Formula	Space group	Case	Theory	Remark	Calculated band gap [eV]	expt.
defect chalcopyrite CdAl2Se4	I-4	-	PBEsol+D3	-	2.09	band gap 3.08 eV (13 K, optical energy gap)
ScYN2	P4/nmm	(100)-oriented surface, 8.4 Å thin film	DFT (r2SCAN)	-	0.21	-
GeSiO4	P21/c	(001) surface, 9.4 Å film	HSE06@PBE	-	4.44	-
chalcopyrite-type zinc tin antimonide	-	(110)-oriented surface, 4.4 Å thin film	HSEsol	-	1.01	bulk ZnSnSb2 (chalcopyrite, I-42d): band gap 0.4 eV (298 K)
ZrHfP2I2	-	freestanding sheet	DFT (PBEsol)	-	1.12	-
ThCr2Si2-type Co2ScSi2	-	(100)-oriented surface, 5.6 Å thin film	DFT (LDA)	-	0.00	-
Mo2S3Te	Cm	-	HSE06@PBE	-	1.21	-
2H-BaMnO3	P63/mmc	-	DFT (PBE)	not the ground state	0.32	-
niobium gallium carbide (Nb2GaC)	P63/mmc	(10-10)-oriented surface, 5.4 Å thin film	DFT (LDA)	-	0.00	-
Al2TeSe	R3m	sheet, 4 layers	DFT (LDA)	-	0.95	-
NiSi2	-	(111) film, about 12 Å thick, with Ti for the outermost Si	DFT (PBE)	-	0.00	-
NbHfTa3C5	Cm	-	LAK	-	0.00	-
ordered AlP0.75As0.25	Amm2	-	DFT (PBE)	-	1.36	-
tungsten trioxide (WO3)	R-3c	-	DFT (r2SCAN)	-	0.63	WO3 (γ, monoclinic I): band gap 2.6 eV (298 K)
Co2ThSi2	I4/mmm	(100)-oriented surface, 8.0 Å thin film	rVV10	-	0.00	-
MgTa2O6	P42/mnm	(001) surface, 18.4 Å film	HSE06@PBE	-	4.70	bulk MgTa2O6 (P42/mnm): band gap 4.28 eV (absorption edge in optical transmission)